Simulation summary

According to r2SCAN+rVV10, a two-dimensional crystal of BiSbTe₃ (space group R3m, #160) (N = 3 layers) (remark: doubtful) has a VBM depth below vacuum of 4.73 eV.
At the GGA-PBE level, a (10-10)-oriented surface of wurtzite silicon carbide (10.7 Å thick hydrogen-passivated film) shows a VBM depth below vacuum of 4.95 eV.
At the GGA-PBEsol level, a (11-20)-oriented surface of ordered Sn₀.₅Ge₀.₂₅Si₀.₂₅ (space group R3m, #160) (8.6 Å thick hydrogen-passivated film) shows a VBM depth below vacuum of 4.50 eV.
At the HSE06@PBE level, a (11-20)-oriented surface of sodium yttrium sulfide (NaYS₂) (space group R-3m, #166) (4.0 Å thin film) shows a VBM depth below vacuum of 6.29 eV.
In the lab, SnO (P4/nmm) shows an ionisation energy of 4.65 eV (film, p-type, measured in air, photoelectron spectroscopy in air). According to HSE06@PBE, a two-dimensional crystal of stannous oxide (SnO) (space group Pmn2₁, #31) (N = 2 layers) has a VBM depth below vacuum of 5.78 eV.
At the r2SCAN meta-GGA level, a neutral S-on-Se antisite in a sheet of Ga2SeS (36-atom cell) (remark: doubtful) shows a VBM depth below vacuum of 6.15 eV.
According to PBE0@PBE, a (010)-oriented surface of cesium triiodide (CsI₃) (space group Pnma, #62) (10.2 Å thin film) has a VBM depth below vacuum of 6.65 eV.
In the lab, In2O3 (Ia-3) shows an ionisation energy of 8.15 eV. At the GGA-PBE level, a (0001)-oriented surface of corundum-type indium sesquioxide (4.9 Å thin film) shows a VBM depth below vacuum of 5.62 eV.
At the PBEsol+D3 level, a two-dimensional crystal of germanium phosphide (GeP) shows a VBM depth below vacuum of 5.59 eV.
At the GGA-PBEsol level, a (11-20) slab of ScYN₂ (with a thickness of about 8 Å) shows a VBM depth below vacuum of 3.04 eV.
According to PBE+D3(BJ), a sheet of 6H-CdI2 (space group P-3m1) (2 layers) has a VBM depth below vacuum of 6.26 eV.
At the DFT-LDA level, a two-dimensional crystal of PAsO₄ (space group Pnma, #62) (N = 2 layers) shows a VBM depth below vacuum of 9.00 eV.
According to HSE03, a (010)-oriented surface of TiGeO₄ (space group Cmmm, #65) (16.3 Å thin film) has a VBM depth below vacuum of 8.58 eV.
At the PW91 level, a (110)-oriented surface of thortveitite-type indium disilicate (10.4 Å thin film) shows a VBM depth below vacuum of 7.26 eV.
According to GGA-PBEsol, a (110)-oriented surface of ordered Hf₀.₅Ti₀.₅O₂ (space group Pmc2₁, #26) (3.6 Å thin film) has a VBM depth below vacuum of 7.49 eV.
At the HSE06@PBE level, a (100)-oriented surface of ordered Mg₀.₅Zn₀.₅F₂ (space group Cmmm, #65) (13.4 Å thin film) shows a VBM depth below vacuum of 10.85 eV.
At the HSE06@PBE level, a (11-20)-oriented surface of RbLiO (space group P6₃/mmc, #194) (6.8 Å thin film) shows a VBM depth below vacuum of 3.16 eV.
When SnSe (orthorhombic (GeS-type, Pnma)) is measured, the ionisation energy is 4.92 eV ((100) face, XPS secondary cut-off). According to GGA-PBEsol, a (110)-oriented surface of rock-salt tin(II) selenide (4.2 Å thin film) has a VBM depth below vacuum of 4.81 eV.
At the PBE0@PBE level, the (010) surface of Na2Te (space group Pnma) (4.8 Å film) shows a VBM depth below vacuum of 4.71 eV.
When MgO (Fm-3m) is measured, the ionisation energy is 6.7 eV (MIES). According to revPBE+D3(BJ), the (11-20) surface of wurtzite MgO (space group P63mc) (8.3 Å film) has a VBM depth below vacuum of 5.26 eV.
According to GGA-PBEsol, a two-dimensional crystal of ordered MoS₀.₅Se₁.₅ (space group Pmn2₁, #31) (1-layer) (remark: doubtful) has a VBM depth below vacuum of 5.69 eV.
According to r2SCAN+D3(BJ), a two-dimensional crystal of ordered In₀.₅Ga₀.₅Se (space group P-3m1, #164) (1-layer) (remark: doubtful) has a VBM depth below vacuum of 6.36 eV.
At the GGA-PBE level, a (11-20)-oriented surface of Ga₂NP (space group P3m1, #156) (7.1 Å thin film) shows a VBM depth below vacuum of 5.35 eV.
At the PBE+D3(BJ) level, a (100)-oriented surface of Ba₂CaB₂O₆ (space group C2/m, #12) (4.2 Å thin film) shows a VBM depth below vacuum of 3.19 eV.